Calculations on Si_P in SrGe2P2 (R-3m, no. 166) (1 in 14) with r2SCAN+rVV10 yield a ΔE_sub of 1.0 eV.

With MACE-MPA-0 (machine-learned potential), we obtain for Ag_Mg in ScGaMgO4 (R3m, no. 160) (1 in 4) a ΔE_sub of 6.0 eV.

Calculations on ZrIr2Co (C2/m, no. 12) with r2SCAN yield a Poisson's ratio (Voigt–Reuss–Hill average) of 0.270, a polycrystalline P-wave velocity of 5.425 km/s, a transverse elastic wave velocity in the polycrystal of 3.047 km/s and a Debye temperature ΘD from the average sound velocity of 413.0 K.

Calculations on Cd_Ag in AgInSn2 (P4/mmm, no. 123) (1 in 9) with r2SCAN (remark: doubtful: the k-mesh, or the interpolation on it, may be too coarse) yield a unit-cell edge length a of 3.342 Å, a lattice parameter c of 8.818 Å and a relative change in mean atomic volume of 0.431 %.

Calculations on Pb_Cu in SrYCuSe3 (Cmcm, no. 63) (1 in 6) with EV93 yield a calculated max. energy gap near EF of 1.113 eV and a calculated gap between the highest occupied and lowest unoccupied levels of 0.000 eV.

Calculations on a Ti2Ru(010) slab (Cmcm, no. 63) (6.6 Å film) with r2SCAN yield a work function of 4.3 eV.

With HSE06, we obtain for vanadium replacing Ga in wurtzite GaP (1 in 18) a calculated max. energy gap near EF of 1.825 eV, a calculated gap between the highest occupied and lowest unoccupied levels of 1.825 eV, a total magnetic moment per cell of 2 μB and a highest spin moment of any atom of 1.869 μB. When GaP (P63mc) is measured, the band gap is 2.19 eV (nanostructure, film, 10 K, photoluminescence excitation).

With PBEsol, we obtain for the (11-20) surface of SrNiSi2 (R3m) (5.8 Å film) a surface energy of 1.0 J/m².

Calculations on a neutral Al-on-Ba antisite (14-fold site) in Ba5Al6 (P-6m2) (33-atom cell) with r2SCAN+D4 yield a mean density of states in a window of roughly ±0.4 eV centred on EF of 0.649 states/eV per atom.

Calculations on the (001) surface of YWN3 (Cmcm) (6.0 Å film) with HSE06 yield a calculated direct gap Eg,dir of 3.723 eV.

With PBEsol, we obtain for Co_Fe^{×} (site 3 of 3) in Fe3Co (I4/mmm, no. 139) (32-atom cell) a mean density of states in a window of roughly ±0.4 eV centred on EF of 0.740 states/eV per atom, a spin polarization around the Fermi energy of 3.04 %, a total magnetic moment per cell of 72.38 μB and a highest spin moment of any atom of 2.638 μB.

Calculations on ZrTa5Mo6 (Immm, no. 71) with HSE03 yield a mean density of states in a window of roughly ±0.4 eV centred on EF of 0.829 states/eV per atom.

Calculations on Ir4CoRu4 (Imm2, no. 44) with r2SCAN (remark: doubtful: it includes the strain energy of another functional's geometry) yield an alloy formation enthalpy from the I4/mmm parent compounds Ir4Co5 and Ir4Ru5 of 48.07 meV atom⁻¹.

With LDA, we obtain for a thin (110)-oriented layer of La3CuO6 (about 10 Å thick (on the ordered crystal's own axes), with Se for the outermost O) a calculated bandgap energy of 0.4 eV.

Calculations on a HfTi2Al2(100) slab (P4/mbm, no. 127) (11.1 Å film) with HSE06 (remark: doubtful: it includes the strain energy of another functional's geometry) yield a surface energy of 2.1 J/m².

Calculations on Pb_Ge in Co5Ge3 (P63/mcm, no. 193) (1 in 12) with PBEsol yield a mean density of states in a window of roughly ±0.4 eV centred on EF of 0.997 states/eV per atom, a spin polarization around the Fermi energy of -34.05 %, a total magnetic moment per cell of 11.4 μB and a highest spin moment of any atom of 0.804 μB.

With HSE06, we obtain for Vac_N^{×} (next to 4 Mo and 2 Ti) in Ti2Mo2N3 (I4/mmm, no. 139) (35-atom cell) a mean density of states in a window of roughly ±0.4 eV centred on EF of 0.370 states/eV per atom.

With PBEsol, we obtain for a MgSc3Zn(001) slab (Cmcm, no. 63) (9.4 Å film) a work function of 3.6 eV.

With r2SCAN, we obtain for a 2D form of Na2TcI6 (R-3, no. 148) (1 layer) a work function of 5.9 eV.

Calculations on Sn_Ag^{×} (next to 4 Ag, 4 Au and 4 Sn) in Au3Ag4Sn2 (C2/m, no. 12) (36-atom cell, from the pure elements) with PBEsol yield an energy of formation of 0.3 eV.

With r2SCAN, we obtain for the (100) surface of Fe8Co2Si (C2/m) (6.9 Å film) (remark: doubtful: it includes the strain energy of another functional's geometry) a surface energy of 2.8 J/m².

Calculations on a Ca3PtGa3Sn2(10-10) slab (P-62m, no. 189) (12.5 Å film) with v2-sregTM yield a mean density of states in a window of roughly ±0.2 eV centred on EF of 0.496 states/eV per atom.

With r2SCAN+SOC, we obtain for Ge_Si in Hf2Cr3Si (P63/mmc, no. 194) (25% Ge) a mean density of states in a window of roughly ±0.4 eV centred on EF of 0.872 states/eV per atom.

With PBEsol, we obtain for Ga_P^{×} (next to 2 Al and 2 Ga) in Ga3AlP3As (Pm, no. 6) (32-atom cell, from the pure elements) an energy of formation of 3.0 eV.